{"compound": "rhombohedral InSc2YN4", "space_group": "No. 166", "system": "uniaxial strain ∥ [0001]: -1.2%", "method": "DFT (PBEsol)", "static dielectric constant": 49.5}
{"compound": "hexagonal WSSe", "space_group": "No. 187", "system": "P = 4.5 GPa", "method": "PBE+D3(BJ)", "static dielectric constant": 13.6}
{"compound": "trigonal Pd3P2S8", "space_group": "No. 164", "system": "uniaxial strain ∥ [1-100]: +1.5%", "method": "PBE+D3(BJ)", "static dielectric constant": 8.0}
{"compound": "rhombohedral Ga3AlO6", "space_group": "No. 146", "system": "(0001) plane strained biaxially by +3%, remaining dimensions unchanged", "method": "DFT (PBE)", "static dielectric constant": 18.5}
{"compound": "trigonal SnSi3C4", "space_group": "No. 156", "system": "+0.75% isotropic strain within the (0001) plane", "method": "DFT (PBE)", "static dielectric constant": 11.5}
{"compound": "trigonal YGaP2", "space_group": "No. 156", "method": "DFT (PBE)", "remark": "doubtful", "static dielectric constant": 14.8}
{"compound": "rhombohedral AlYO3", "space_group": "No. 155", "system": "uniaxial strain ∥ [0001]: -3%", "method": "DFT (PBEsol)", "static dielectric constant": 18.7, "measured": "unstrained AlYO3 (Pnma): static permittivity = 16 (298 K)"}
{"compound": "tetragonal BeO", "space_group": "No. 136", "system": "+2% isotropic strain within the (001) plane", "method": "DFT (PBEsol)", "static dielectric constant": 7.2, "measured": "unstrained BeO (P63mc): static permittivity = 6.8 (99.5% BeO ceramic)"}
{"compound": "CaCdSi2O6", "space_group": "C2/c", "method": "r2SCAN meta-GGA", "static dielectric constant": 8.9}
{"compound": "AlN", "system": "uniaxial strain ∥ [0001]: +1.2%", "method": "DFT (PBEsol)", "static dielectric constant": 8.7, "measured": "unstrained AlN (wurtzite, P63mc): static permittivity = 8.5 (300 K)"}
{"compound": "hexagonal HfSiC2", "space_group": "No. 186", "method": "DFT (PBEsol)", "remark": "doubtful", "static dielectric constant": 16.8}
{"compound": "Hf3TiO8", "space_group": "P-43m", "method": "DFT (PBEsol)", "static dielectric constant": 30.5}
{"compound": "tetragonal ZnCdTe2", "space_group": "No. 115", "system": "-2% isotropic strain within the (001) plane", "method": "DFT (PBE)", "remark": "doubtful", "static dielectric constant": 12.4}
{"compound": "AlBNP", "space_group": "P3m1", "method": "DFT (PBEsol)", "remark": "doubtful", "static dielectric constant": 10.4}
{"compound": "tetragonal CeO2", "space_group": "No. 136", "method": "DFT-LDA", "static dielectric constant": 23.8, "measured": "CeO2 (Fm-3m): static permittivity = 21.2 (293 K, at 0.5 to 1.5 MHz)"}
{"compound": "tetragonal TiSiO4", "space_group": "No. 113", "system": "in the unit cell of GeSiO4", "method": "DFT (PBE)", "static dielectric constant": 103.9, "measured": "Ti0.5Si0.5O2 (alloy): static permittivity = 23 (sol-gel film calcined at 600 C, 0.5 kHz to 13 MHz, approximate)"}
{"compound": "zinc-blende BeS", "system": "uniaxial strain ∥ [001]: -1%", "method": "PBEsol+D3(BJ)-ATM", "static dielectric constant": 7.1}
{"compound": "trigonal Al2AsP", "space_group": "No. 156", "system": "(10-10) plane strained biaxially by +3%, remaining dimensions unchanged", "method": "DFT (PBE)", "static dielectric constant": 11.6}
{"compound": "alpha-Ga2O3", "space_group": "No. 167", "system": "-1.2% isotropic strain within the (0001) plane", "method": "DFT (PBEsol)", "static dielectric constant": 14.3, "measured": "Ga2O3 (alpha, corundum, R-3c): static permittivity = 12.14 (film, in the basal plane, 300 K, infrared ellipsometry with LST relation)"}
{"compound": "orthorhombic GeSi2N4", "space_group": "No. 74", "system": "+2.25% shear, axes [010] and [001]", "method": "DFT (PBEsol)", "static dielectric constant": 14.1}
{"compound": "orthorhombic Ag2S", "space_group": "No. 63", "system": "-1.2% isotropic strain within the (100) plane", "method": "DFT (PBEsol)", "remark": "doubtful", "static dielectric constant": 15.6, "measured": "unstrained Ag2S (P21/c): static permittivity = 10 (300 K)"}
{"compound": "anatase-type ZrO2", "space_group": "I41/amd", "method": "r2SCAN meta-GGA", "static dielectric constant": 15.2, "measured": "ZrO2 (phase not stated): static permittivity = 25 (approximate value)"}
{"compound": "CaZnO2", "space_group": "P3m1", "method": "DFT (PBE)", "static dielectric constant": 10.8}
{"compound": "Ge5SnN8", "space_group": "I-4", "method": "DFT (PBEsol)", "static dielectric constant": 14.0}